Task: estimate the HSE06 result for AlCrV2O6 (space group R3).
Answer: calculated VBM–CBM gap 2.8 eV

Task: estimate the HSE06 result for SnGe3 (space group I-42d).
Answer: calculated VBM–CBM gap 0.2 eV

Q: What does optB88-vdW give for Sb9Te4 (space group R-3m)?
A: The calculated VBM–CBM gap is 0.0 eV.

Q: What does HSE06 give for RbKLi2O2 (space group P4/nmm)?
A: The calculated VBM–CBM gap is 3.8 eV.

Task: estimate the r2SCAN result for Mn2Al3Si (space group C2).
Answer: calculated VBM–CBM gap 0.0 eV

Task: estimate the r2SCAN result for ScMoB4 (space group Pbam).
Answer: calculated VBM–CBM gap 0.2 eV

Task: estimate the DD-r²SCANH with spin-orbit coupling result for scheelite-type SrMoO4 (space group I41/a).
Answer: calculated VBM–CBM gap 6.7 eV

Task: estimate the HSE06 result for Tl3CrSe3 (space group P2_1/m).
Answer: calculated VBM–CBM gap 0.3 eV

Task: estimate the HSE06 result for Sr2ScO3F (space group P4/nmm).
Answer: calculated VBM–CBM gap 5.2 eV
When Sr2ScO3F (K2MgF4-type layered perovskite, I4/mmm) is measured, the band gap is 5.38 eV (powder, diffuse reflectance spectroscopy).

Task: estimate the HSE06 result for In2Ga4S9 (space group P-4n2).
Answer: calculated VBM–CBM gap 2.6 eV

Task: estimate the HSE06 result for HgCdIn6Ge6Sb2O28 (space group C2/m).
Answer: calculated VBM–CBM gap 2.7 eV

Q: What does HSE06+D3 give for cesium monoantimonide (space group Cmcm)?
A: The calculated VBM–CBM gap is 0.0 eV.
In the lab, CsSb (P212121) shows a band gap of 0.8 eV.